First-principles data

DFT-PBE gives a nitrogen atom occupying an oxygen lattice site (N(O)) (next to 1 Mg and 3 Zn) in ordered Mg0.5Zn0.5O [P3m1, No. 156] (8.33% N doping, +2.4% biaxial strain in the (0001) plane) a lattice parameter a of 3.379 Å, a length of lattice vector c of 5.052 Å, a ⟨d⟩ from the doped site to its 4 NNs of 2.018 Å and a ΔV/V (per-atom volumes) of -0.218 %.
DFT-PBE gives HfO2 [P42/nmc] a lattice parameter a of 3.604 Å, a length of lattice vector c of 5.264 Å, a crystal density of 10.22 g cm⁻³, a ⟨dNN⟩ of 2.069 Å and a minimum interatomic distance of 2.069 Å. As measured, HfO2 (tetragonal, P42/nmc) has a density of 10 g/cm³ (high-temperature form).
DFT-PBEsol gives a phosphorus atom occupying a silicon lattice site (P(Si)) in ordered Ge0.75Si0.25 [R3m, No. 160] (1 in every 7 substituted) a lattice parameter a of 3.986 Å, a length of lattice vector c of 19.47 Å, a ⟨d⟩ from the doped site to its 4 NNs of 2.431 Å and a ΔV/V (per-atom volumes) of 0.656 %.
DFT-PBE gives a nitrogen atom occupying a carbon lattice site (N(C)) (next to 4 Ta) in TaSiC2 [P63mc, No. 186] (1 in every 24 substituted) a lattice parameter a of 3.227 Å, a length of lattice vector c of 21.91 Å, a ⟨d⟩ from the doped site to its 4 NNs of 2.039 Å and a ΔV/V (per-atom volumes) of -0.337 %.
rVV10 predicts that a nitrogen atom occupying an oxygen lattice site (N(O)) (site 1 of 12) in WRe3O12 [Pmm2, No. 25] (N doping level: 8.33%) has a lattice parameter a of 3.797 Å, a lattice parameter b of 3.788 Å, a length of lattice vector c of 13.93 Å, an average distance from the impurity site to its closest neighbour of 1.718 Å and a ΔV/V (per-atom volumes) of -0.641 %.
DFT-PBEsol predicts that a niobium atom occupying a tantalum lattice site (Nb(Ta)) in Mg2ScTa [Pmm2, No. 25] (Nb doping level: 25%) has a lattice parameter a of 2.902 Å, a lattice parameter b of 5.277 Å, a length of lattice vector c of 5.258 Å, a ⟨d⟩ from the doped site to its 12 NNs of 3.053 Å and a ΔV/V (per-atom volumes) of 0.066 %.
DFT-PBEsol predicts that KLaTi2O6 [Pmm2, No. 25] has a lattice parameter a of 3.884 Å, a lattice parameter b of 7.802 Å and a length of lattice vector c of 3.888 Å.
DFT-PBE gives a sulfur atom occupying an oxygen lattice site (S(O)) in Mg6SnPbO2 [I4/mmm, No. 139] (1 in every 6 substituted) a lattice parameter a of 6.347 Å, a length of lattice vector c of 8.948 Å, a ⟨d⟩ from the doped site to its 6 NNs of 2.463 Å and a ΔV/V (per-atom volumes) of 5.493 %.
DFT-PBE predicts that sodalite-type MgO has a lattice parameter a of 5.627 Å, a crystal density of 2.254 g cm⁻³, a ⟨dNN⟩ of 1.989 Å and a minimum interatomic distance of 1.989 Å. In experiments on MgO (periclase, cubic, Fm-3m), the density is 3.6 g/cm³.
DFT-PBEsol predicts that fcc Co has a lattice parameter a of 3.479 Å, a crystal density of 9.294 g cm⁻³, a ⟨dNN⟩ of 2.460 Å and a minimum interatomic distance of 2.460 Å. Experimentally, Co (Fm-3m) has a = 3.544 Å (β, face-centered cubic, powder, 291 K, annealed at 793-823 K and quenched, X-ray diffraction) and a density of 8.8 g/cm³ (fcc, 298 K).
DFT-PBEsol gives a gallium atom occupying a germanium lattice site (Ga(Ge)) in ordered TiGe0.5Si1.5 [C2, No. 5] (1 in every 6 substituted) a lattice parameter a of 4.820 Å, a lattice parameter b of 8.261 Å, a length of lattice vector c of 4.918 Å, a ⟨d⟩ from the doped site to its 10 NNs of 2.682 Å and a ΔV/V (per-atom volumes) of 0.127 %.
DFT-PBE predicts that ScCuS2 [P3m1, No. 156] has a lattice parameter a of 3.753 Å and a length of lattice vector c of 6.015 Å. Measurements on it find a = 3.733, c = 6.098 Å (trigonal, single crystal).
DFT-PBE predicts that Mo substituting for Fe in bcc Fe [Im-3m] (1 in 32) (remark: doubtful) has a lattice parameter a of 2.849 Å, a ⟨d⟩ from the doped site to its 8 NNs of 2.495 Å and a ΔV/V (per-atom volumes) of 1.612 %.
DFT-PBEsol predicts that SrCrO4 [P21/c] has a lattice parameter a of 6.681 Å, a lattice parameter b of 7.365 Å, a length of lattice vector c of 8.538 Å and a ∠(a, c) of the conventional cell of 126.3 deg. As measured, it has a = 7.065, b = 7.376, c = 6.741 Å (monazite-type, P21/n setting, powder XRD, on the paper's own axes).
DFT (LDA) gives a nitrogen atom occupying an oxygen lattice site (N(O)) (site 2 of 2) in orthorhombic LaCrO3 (N doping level: 4.17%) (remark: not the ground state) a lattice parameter a of 5.405 Å, a lattice parameter b of 7.651 Å, a length of lattice vector c of 5.428 Å, a ⟨d⟩ from the doped site to its 2 NNs of 1.848 Å and a ΔV/V (per-atom volumes) of -0.332 %.
DFT-PBEsol gives Hg2Zn3S2Se3 [Cm, No. 8] a lattice parameter a of 6.986 Å, a lattice parameter b of 4.034 Å and a length of lattice vector c of 16.91 Å.